First-principles data

| Crystal | Space group | Case | experimental value | Method | Volume [Å³/atom] |
|---|---|---|---|---|---|
| LiSrLaHf3O9 | P3m1 | - | - | DFT-PBE | 14.1 |
| Ta2AsP | Imm2 | -1% biaxial strain in the (001) plane | - | DFT-r2SCAN | 16.4 |
| VMo2Si6 | Fmmm | +3% biaxial strain in the (100) plane | - | DFT-PBE | 14.0 |
| Ba3SnS4 | Pm-3m | - | - | DFT-r2SCAN | 31.6 |
| GaAl3As4 | Amm2 | -3% uniaxial strain along [100] | - | r²SCAN+D3(BJ)-ATM | 22.2 |
| Mn2FeNi3 | Pmmm | -1% uniaxial strain along [100] | - | MEAM (force field) | 11.6 |
| sinoite (disilicon dinitride oxide) | - | -1% uniaxial strain along [100] | unstrained Si2N2O (Cmc21): volume = 11.82 Å³/atom (diffraction) | PET-MAD-S 1.6 (machine-learned potential) | 11.8 |
| Mg3ZnO4 | Pmm2 | +0.75% biaxial strain in the (010) plane | - | DFT-PBEsol | 11.2 |
| rutile-type ruthenium dioxide | - | +1.2% biaxial strain in the (001) plane | unstrained RuO2 (P42/mnm): volume = 10.46 Å³/atom (diffraction) | DFT-r2SCAN | 10.6 |
| tin carbide (SnC) | P6_3mc | - | - | PET-OMat-S (machine-learned potential) | 16.4 |
| Sc2TaNbN4 | P-6m2 | P-6m2 order with 40% unlike pairs | - | DFT-PBE | 10.9 |
| Co3NiSi8 | Pm-3m | at 8 GPa | - | SevenNet-0 (machine-learned potential) | 12.4 |
| CdZnSSe | R3m | - | - | DFT-PBE | 24.7 |
| NbMo3 | Cmmm | - | - | DFT (LDA) | 15.5 |
| BaAg2Se2 | I4/mmm | - | - | DFT-r2SCAN | 25.0 |
| zirconium titanate (ZrTiO4) | Pmma | - | - | DFT-PBE | 13.1 |